Computed values

Formula; Space group; Functional; Remark; Formation energy per atom [eV atom⁻¹]; measured
M'-YTaO4; P2/c; LDA; doubtful: it includes the strain energy of another functional's geometry; -3.66; formation enthalpy -2067 kJ/mol (M' monoclinic, powder, 298 K, oxide melt solution calorimetry with literature oxide enthalpies)
HfAuZn; P-6m2; HSE06; doubtful: it includes the strain energy of another functional's geometry; -0.36; -
trigonal As1 Hf2 Ti2; P-3m1; MACE-MPA-0 (machine-learned potential); -; -0.15; -
Na2ScSbSe4; P2/m; r²SCAN; -; -1.28; -